Calculated properties

elpasolite CLYC (at a pressure of 1.5 GPa) was studied in PBEsol, where its average volume per atom equals 26.3 Å³/atom. When Cs2LiYCl6 (Fm-3m) at ambient pressure is measured, the volume is 28.82 Å³/atom (diffraction).